First-principles data

| formula | space group | system | method | remark | result | observed |
|---|---|---|---|---|---|---|
| CoCl2 | C2/m | - | HSE | not the ground state | maximum spin magnetic moment on a single atom 2.670 μ_B | CoCl2 (rhombohedral, R-3m): ordered moment 3.1 μB (for Co, neutron diffraction) |
| tin disulfide | - | free-standing 2D crystal, in-plane εxx = εyy = +4.5% | GGA-PBEsol | without LO-TO splitting | ω_max(Γ) 323 cm⁻¹ | - |
| SiGe7 | P3m1 | - | GFN1-xTB (tight binding) | - | V/N 24.0 A^3/atom | - |
| tetragonal Cs₂SnPbCl₆ | P4/mmm | +2% (001) biaxial strain | PET-MAD-S 1.6+D3(BJ) (machine-learned potential) | - | V/N 36.1 A^3/atom | - |
| hexagonal chromium nitride | P6₃mc | - | GGA-PBE | - | theoretical E_gap 0.00 eV | - |
| orthorhombic CuFeMnO₄ | Cmcm | - | PBE+U | - | ΔHf -1.45 eV/atom | - |
| trigonal GaAl₅As₆ | P3m1 | - | SevenNet-l3i5 (machine-learned potential) | - | V/N 23.6 A^3/atom | - |
| monoclinic Ti₃TaNb₂C₆ | P2/m | - | GGA-PBEsol | - | V/N 10.5 A^3/atom | - |
| K2BiNbO6 | Pmm2 | - | GGA-PBEsol | doubtful | N(E) within ~0.2 eV of EF 0.147 states/eV per atom | - |
| 4H-SrMnO3 | P63/mmc | - | GGA-PBEsol | not the ground state | maximum spin magnetic moment on a single atom 2.637 μ_B; structural energy difference relative to the C2221 form 5.40 meV per atom | SrMnO3 (cubic perovskite, Pm-3m): ordered moment 2.6 μB (for Mn) |
| HfNb2Fe2Al6 | Pmmn | - | GGA-PBE | - | maximum spin magnetic moment on a single atom 1.700 μ_B | - |
| rhombohedral InGaS₃ | R3c | (0001)-plane biaxial strain: +1.6%, cell clamped out of plane | GGA-PBE | - | mean nearest-neighbour distance 2.453 Å; d_min(S–first shell) 2.412 Å; distance from sulfur to the furthest atom in its first coordination sphere 2.726 Å | - |
| rhombohedral PbZn₄S₄Se | R3m | - | MACE-MPA-0 (machine-learned potential) | without LO-TO splitting | ω_max(Γ) 312 cm⁻¹ | - |
| Eu2CdZn | P4/mmm | at 3 GPa | r²SCAN | - | magnetic moment per atom 3.51 μ_B/atom | - |
| monoclinic InAl₇P₅As₃ | Cm | at the lattice parameters of InGa₇P₅As₃ | vdW-DF-C09 | - | conduction-band effective mass 0.34 m₀ | - |
| K4InTaCl12 | R-3m | - | PW91 | doubtful: it includes the strain energy of another functional's geometry | ΔHf -1.65 eV/atom | - |
| hexagonal ditantalum nitride | P3̄1m | -1.2% [0001] uniaxial strain | PET-OMat-S (machine-learned potential) | - | elastic strain energy 1.760 meV per atom; axial stress under uniaxial loading (tensile positive) -3.391 GPa | - |
| tetragonal Pb₂SnTiO₆ | P4mm | - | LDA | - | V/N 12.9 A^3/atom | - |
| Ca3Mg3FeP4 | P63mc | - | GGA-PBE | - | ΔHf -0.74 eV/atom | - |
| α-lithium aluminate | R3̄m | - | GW (G0W0@PBE) | - | theoretical minimum vertical band gap 9.010 eV | - |
| monoclinic Cs₂FeGaS₄ | C2 | -1.5% (001) biaxial strain | LDA | - | maximum spin magnetic moment on a single atom 3.290 μ_B; elastic strain energy 1.824 meV per atom; average in-plane stress (tensile positive) -0.651 GPa | - |
| cubic PdPt₃ | Fm3̄m | - | GGA-PBEsol | - | V/N 15.0 A^3/atom | - |
| rhombohedral MnBi₂P₂I₂ | R3̄m | -1.5% (0001) biaxial strain | GGA-PBE | - | maximum spin magnetic moment on a single atom 4.066 μ_B | - |
| orthorhombic tantalum pentoxide | Cmmm | -2% [010] uniaxial strain | GGA-PBE | - | frequency of the lowest Γ-point optical mode (negative values denote imaginary frequencies) -70.86 cm⁻¹ | - |
| PtNiAu2 | P2/m | on the lattice of PtPdAu2 | GGA-PBEsol | - | maximum spin magnetic moment on a single atom 0.382 μ_B | - |
| LaSnScTiO6 | F-43m | on the lattice of LaSnAlTiO6 | GGA-PBE | doubtful | hole effective mass mh* harmonically averaged over directions 0.827 m₀ | - |
| rhombohedral InAlPBi | R3m | at the lattice parameters of InAlPSb | GGA-PBEsol | - | frequency of the lowest Γ-point optical mode (negative values denote imaginary frequencies) 36.54 cm⁻¹ | - |
| Ga3AlO6 | R3 | - | SevenNet-l3i5+D3(BJ) (machine-learned potential) | - | V/N 9.5 A^3/atom | - |
| cubic BST50 | Fm3̄m | +1.2% (001) biaxial strain | MACE-MPA-0 (machine-learned potential) | - | V/N 12.9 A^3/atom | - |
| tetragonal ZnZrO₂Br₂ | P4mm | - | PBE+D3(BJ) | doubtful | hole effective mass mh* harmonically averaged over directions 1.002 m₀ | - |
| Ca2RuO4 | Cmce | - | LDA | - | N(E) within ~0.4 eV of EF 0.460 states/eV per atom; near-EF spin polarization -6.03 %; maximum spin magnetic moment on a single atom 0.587 μ_B | Ca2RuO4 (Pbca): ordered moment 1.3 μB (for Ru, by neutron diffraction, on a powder) |
| trigonal InGa₃Al₂N₆ | P3m1 | +2.4% (0001) biaxial strain | GGA-PBE | - | V/N 12.5 A^3/atom | - |